The (010) surface of VTaO4 [Cmmm] (10.0 Å film) was studied in DFT-PBEsol, where its WF equals 4.74 eV.

Within DFT-r2SCAN, the (11-20) nickel monoaluminide surface [No. 166] (film 5.5 angstroms in thickness) is found to have a WF of 4.33 eV. As measured, NiAl (CsCl structure (B2), Pm-3m) has a work function of 4.81 eV ((110) face, photoemission low-energy cutoff).

Within DFT-PBEsol, the (100) surface of LaCuCoGe2 [I-4m2] (6.2 Å film) is found to have a WF of 3.74 eV.

Within DFT-PBEsol, the (001) surface of PdSb2 [Pa-3] (9.8 Å film) is found to have a WF of 4.42 eV.

Within DFT-PBEsol, the (110) RuRh2CoAl4 surface [No. 99] (film 4.2 angstroms in thickness) is found to have a WF of 4.84 eV.

Within DFT (LDA), the (11-20) surface of SnSi3C4 [P3m1] (4.8 Å film) is found to have a WF of 5.10 eV.

Within DFT-PBE, the (010) surface of HfZr2CN2 [Imm2] (9.1 Å film) is found to have a WF of 2.48 eV.

Within DFT-PBE, a thin (001)-oriented layer of ZrNi (roughly 8 Å in thickness, outermost Ni sites occupied by Si) is found to have a WF of 3.91 eV.

Within DFT-PBEsol, the (110) surface of ZrPdSn [F-43m] (8.9 Å film) is found to have a WF of 4.00 eV.

Within DFT-PBE, the (010) surface of TiNbO4 [Cmmm] (10.1 Å film) is found to have a WF of 4.14 eV.

Within DFT-r2SCAN, the (100) Ru3Pt surface [No. 44] (film 8.1 angstroms in thickness) is found to have a WF of 4.77 eV.

Within DFT-r2SCAN, the (001) surface of rock-salt TiN [Fm-3m] (6.3 Å film) is found to have a WF of 2.77 eV. In experiments on TiN (Fm-3m), the work function is 4.5 eV.

Within optB86b-vdW, the (10-11) surface of rhombohedral Sb [R-3m] (7.2 Å film) is found to have a WF of 4.65 eV. Measurements on Sb (A7, R-3m) find a work function of 4.56 eV (photoelectric).

Within DFT (LDA), a thin (001)-oriented layer of nickel monosilicide (≈11-Å-thick layer) is found to have a WF of 4.70 eV.

A nanosheet of MnNiTe2 [No. 160] (1-layer slab) was studied in DFT (LDA) (remark: doubtful), where its WF equals 4.52 eV.

the (010) W3Ag surface [No. 65] (film 4.4 angstroms in thickness) was studied in r2SCAN+rVV10, where its WF equals 4.60 eV.

the (100) ordered W0.5Mo0.5Si2 surface [No. 12] (film 3.9 angstroms in thickness) was studied in DFT-PBE, where its WF equals 4.44 eV.

Within DFT-r2SCAN, the (11-20) surface of HfNbCrN3 [P3m1] (4.8 Å film) (remark: doubtful) is found to have a WF of 3.57 eV.

Within HSE06+D3(BJ), a thin (010)-oriented layer of calcium diantimonide (≈9-Å-thick layer) (remark: doubtful: this k-mesh is coarse for a metal) is found to have a WF of 3.89 eV.

the (10-10) NiAs-type titanium monosulphide surface (film 5.6 angstroms in thickness) was studied in DFT-PBE, where its WF equals 3.81 eV.

Within DFT-r2SCAN, the (100) D022 zirconium trialuminide surface (film 7.9 angstroms in thickness) is found to have a WF of 4.25 eV. Experimentally, ZrAl3 (phase not stated) has a work function of 3.31 eV (1400 K, approximate).

Within DFT-PBE, the (11-20) MgPtO2 surface [No. 166] (film 8.9 angstroms in thickness) is found to have a WF of 4.44 eV.

the (311) strontium boride surface [No. 221] (film 6.3 angstroms in thickness) was studied in PBEsol+D3, where its WF equals 3.69 eV. When SrB6 (Pm-3m) is measured, the work function is 2.67 eV (Richardson constant 0.14 A/cm2K2).

Within DFT-PBEsol, a thin (110)-oriented layer of NiZn (≈8-Å-thick layer) is found to have a WF of 4.63 eV.